Calculated properties

compound  symmetry  system  theory  remark  IP [eV]  experiment
Al2CTe  R3m  (11-20) surface, 11.0 Å film  HSE06@PBE  -  5.1  -
GeBi₂Te₄  R3m  two-dimensional (2D) nanosheet, 1L nanosheet  r2SCAN+rVV10  doubtful  5.4  -
InAlO₃(11-20) surface  R3c  slab thickness = 10.2 Å  DFT-LDA  -  6.9  -
wurtzite GaN(10-10) surface  -  slab thickness = 5.6 Å  HSE06@PBE  -  6.6  GaN (P63mc): ionisation energy = 7.5 eV (p-type; sum of electron affinity and band gap)
Ge₅SiP₆  Cm  two-dimensional (2D) nanosheet, 1L nanosheet  PBE0@PBE  -  6.3  -
wurtzite ZnO(10-10) surface  -  slab thickness = 14.0 Å  PW91  -  5.8  ionisation energy = 8 eV ((10-10) face)
B2 KCl(110) surface  Pm-3m  slab thickness = 13.2 Å  DFT (PBEsol)  -  5.6  KCl (phase not stated): ionisation energy = 8.6 eV (valence band below vacuum level, electron absorption)
half-Heusler TiPtGe  F-43m  (110) surface, 12.5 Å film  optB88-vdW  -  4.5  -